Calculated properties

DFT-r2SCAN predicts that Cd replacing Bi (Cd_Bi) in cubic Zr6BiSb (space group Pm-3) (1 in 4) has a lattice constant a of 5.644 Å, a mean distance from the doped site to its 12 nearest neighbours of 3.153 Å and a change in volume per atom of -0.341 %.

DFT-r2SCAN gives N replacing O (N_O) (next to 1 Al and 1 Mo) in trigonal Sr3Al2MoO9 (space group P-3m1) (3.7% N) a lattice constant a of 5.432 Å, a lattice constant c of 6.678 Å, a mean distance from the doped site to its 2 nearest neighbours of 1.887 Å and a change in volume per atom of 0.421 %.

DFT-r2SCAN gives Mn substituting for Ru in MgRu2Ge2 (space group I4/mmm) (1 in 10) a lattice constant a of 4.181 Å, a lattice constant c of 9.733 Å, a mean distance from the doped site to its 4 nearest neighbours of 2.508 Å and a change in volume per atom of 0.450 %.

DFT-HSE06 gives Bi substituting for S in chalcopyrite AgInS2 (space group I-42d) (1 in 16) a lattice constant a of 5.946 Å, a lattice constant c of 11.47 Å, a mean distance from the doped site to its 4 nearest neighbours of 2.861 Å and a change in volume per atom of 2.111 %.

DFT-r2SCAN predicts that tetragonal Ta2WAl (space group P4/mmm) has a lattice constant a of 3.334 Å, a lattice constant c of 6.035 Å, a density of 14.17 g/cm³, a mean distance to the nearest neighbour of 2.794 Å and a shortest distance between two atoms of 2.789 Å.

DFT-r2SCAN predicts that Sc2As (space group P4/nmm) has a lattice constant a of 3.993 Å, a lattice constant c of 7.486 Å, a density of 4.587 g/cm³, a mean distance to the nearest neighbour of 2.781 Å and a mean distance from Sc to its 5 nearest neighbours of 2.846 Å.

DFT-r2SCAN predicts that O replacing P (O_P) (site 2 of 2) in trigonal Al2NP (space group P3m1) (1 in 8) has a lattice constant a of 3.444 Å, a lattice constant c of 11.44 Å, a mean distance from the doped site to its 4 nearest neighbours of 2.215 Å and a change in volume per atom of -2.239 %.

DFT-PBEsol predicts that hexagonal Co3Ni2Ag (space group P-6m2) has a lattice constant a of 2.548 Å, a lattice constant c of 12.32 Å, a density of 9.641 g/cm³, a mean distance to the nearest neighbour of 2.443 Å and a shortest distance between two atoms of 2.419 Å.

DFT-r2SCAN predicts that tetragonal MgTiCuIn (space group P4mm) has a lattice constant a of 3.044 Å, a lattice constant c of 7.570 Å, a density of 5.930 g/cm³, a mean distance to the nearest neighbour of 2.746 Å and a shortest distance between two atoms of 2.637 Å.

DFT-HSE06 predicts that Al replacing B (Al_B) (site 1 of 2) in tetragonal Ga3B4P7 (space group I-4m2) (12.5% Al) has a lattice constant a of 3.500 Å, a lattice constant c of 35.76 Å, a mean distance from the doped site to its 4 nearest neighbours of 2.300 Å and a change in volume per atom of 4.289 %.

DFT-r2SCAN gives Br replacing Te (Br_Te) (site 4 of 4) in trigonal Zn2SeTe (space group P3m1) (1 in 12) a lattice constant a of 4.172 Å, a lattice constant c of 27.30 Å, a mean distance from the doped site to its 4 nearest neighbours of 2.694 Å and a change in volume per atom of 0.386 %.

DFT-r2SCAN gives tetragonal Sr2FeO3Cl (space group P4/nmm) a lattice constant a of 3.938 Å and a lattice constant c of 14.35 Å. In the lab, it shows a = 3.92, c = 14.297 Å.

DFT-r2SCAN predicts that Ga substituting for Ge in TiGeO4 (space group P21212) (1 in 8) has a lattice constant a of 4.440 Å, a lattice constant b of 4.835 Å, a lattice constant c of 5.445 Å, a mean distance from the doped site to its 6 nearest neighbours of 1.983 Å and a change in volume per atom of 0.722 %.

DFT-PBEsol predicts that cubic neptunium monotelluride (space group Fm-3m) has a lattice constant a of 6.102 Å, a density of 10.66 g/cm³, a mean distance to the nearest neighbour of 3.051 Å and a shortest distance between two atoms of 3.051 Å. When NpTe (Fm-3m) is measured, a = 6.198 Å (NaCl type).

DFT-PBEsol gives a (100) thin film of Mg2ScSn3 (about 9 Å thick ({110} on the underlying tetragonal axes)) a lattice constant a of 4.190 Å, a lattice constant b of 14.35 Å, a mean distance to the nearest neighbour of 3.063 Å and a height between the outermost atoms of 7.024 Å.

DFT-HSE06 predicts that monoclinic Ga6P5Sb (space group Cm) has a lattice constant a of 6.813 Å, a lattice constant b of 11.81 Å, a lattice constant c of 6.884 Å, a density of 4.411 g/cm³, a mean distance to the nearest neighbour of 2.336 Å and a β of the conventional cell of 109.1 °.

DFT-PBEsol predicts that Li replacing Pt (Li_Pt) in L12 PtNi3 (space group Pm-3m) (1 in 8) has a lattice constant a of 3.586 Å, a mean distance from the doped site to its 12 nearest neighbours of 2.511 Å and a change in volume per atom of -1.070 %.

r2SCAN+rVV10 gives Ta replacing In (Ta_In) in trigonal InSiTe3 (space group P-31m) (1 in 6) a lattice constant a of 7.099 Å, a lattice constant c of 7.079 Å, a mean distance from the doped site to its 6 nearest neighbours of 2.821 Å and a change in volume per atom of -1.561 %.

DFT-r2SCAN gives Zr replacing Hf (Zr_Hf) in tetragonal HfTiNiSi2 (space group I-4m2) (1 in 5) a lattice constant a of 3.807 Å, a lattice constant c of 10.54 Å, a mean distance from the doped site to its 16 nearest neighbours of 3.098 Å and a change in volume per atom of 0.327 %.

r2SCAN+rVV10 predicts that hexagonal NbMoSe2Te2 (space group P-6m2) has a lattice constant a of 3.502 Å and a lattice constant c of 13.48 Å.

DFT-r2SCAN gives tetragonal GeSiO4 (space group P-421m) a lattice constant a of 4.295 Å and a lattice constant c of 5.561 Å.

DFT-r2SCAN gives Hf3Rh2PdAl3 (space group P-62m) a lattice constant a of 7.137 Å, a lattice constant c of 3.464 Å, a density of 10.09 g/cm³, a mean distance to the nearest neighbour of 2.646 Å and a shortest distance between two atoms of 2.536 Å.

DFT-r2SCAN predicts that Se replacing Te (Se_Te) (next to 3 Hf) in a sheet of Hf3TiTe8 (1 in 24) has a lattice constant a of 7.893 Å, a height between the outermost atoms of 3.531 Å, a mean distance from the doped site to its 3 nearest neighbours of 2.662 Å and a change in area per atom of -0.541 %.

DFT-r2SCAN gives S replacing B (S_B) in rhombohedral molybdenum triboride (space group R-3m) (1 in 24) a lattice constant a of 5.233 Å, a lattice constant c of 9.549 Å, a mean distance from the doped site to its 3 nearest neighbours of 1.879 Å and a change in volume per atom of 3.199 %.

DFT-r2SCAN predicts that In substituting for Sn in CaPb2SnTe4 (space group P2/m) (1 in 4) has a lattice constant a of 7.920 Å, a lattice constant b of 4.554 Å, a lattice constant c of 7.920 Å, a mean distance from the doped site to its 6 nearest neighbours of 3.175 Å and a change in volume per atom of -0.374 %.

DFT-HSE06 gives tetragonal GeSi4C4Sn (space group I-4) a lattice constant a of 7.411 Å and a lattice constant c of 4.748 Å.

HSE06+D3 predicts that BiTe2Br4 (space group P-1) has a lattice constant a of 7.337 Å, a lattice constant b of 7.816 Å, a lattice constant c of 9.182 Å, a density of 5.082 g/cm³, a mean distance to the nearest neighbour of 2.743 Å and a mean spacing of the layers of 6.049 Å. When it is measured, a = 7.26, b = 7.737, c = 9.018 Å (crystal structure analysis, on the paper's own axes).

DFT-PBEsol gives Sb replacing Sn (Sb_Sn) (next to 3 Au and 3 Cu) in hexagonal AuCu2Sn3 (space group P63/mmc) (1 in 18) a lattice constant a of 4.193 Å, a lattice constant c of 15.52 Å, a mean distance from the doped site to its 6 nearest neighbours of 2.765 Å and a change in volume per atom of 0.281 %.

DFT-PBEsol predicts that a (10-10) thin film of SrMgGa4 (about 12 Å thick (on the ordered crystal's own axes)) has a lattice constant a of 4.558 Å, a lattice constant b of 7.041 Å, a mean distance to the nearest neighbour of 2.785 Å and a height between the outermost atoms of 10.43 Å.

DFT-PBEsol gives Pb replacing Co (Pb_Co) in fct CoPt (1 in 16) a lattice constant a of 2.682 Å, a lattice constant c of 3.708 Å, a mean distance from the doped site to its 12 nearest neighbours of 2.769 Å and a change in volume per atom of 2.935 %.

DFT-r2SCAN predicts that Se replacing Al (Se_Al) in zinc aluminate spinel (1 in 16) has a lattice constant a of 8.136 Å, a mean distance from the doped site to its 6 nearest neighbours of 2.164 Å and a change in volume per atom of 2.095 %.

r2SCAN+D3(BJ) gives Cl replacing S (Cl_S) (site 3 of 3) in monoclinic Hg6S5Te (space group C2) (1 in 15) a lattice constant a of 7.411 Å, a lattice constant b of 4.179 Å, a lattice constant c of 19.48 Å and a mean distance from the doped site to its 2 nearest neighbours of 2.647 Å.